Calculated properties

1. DyFeO3 orthoferrite: PBE+U a 5.631 Å, lattice constant b 7.696 Å, c-axis length 5.320 Å [lab value: a = 5.304, b = 5.598, c = 7.624 Å (orthorhombic perovskite, powder, 300 K, Pbnm setting, x-ray diffraction, on the paper's own axes)]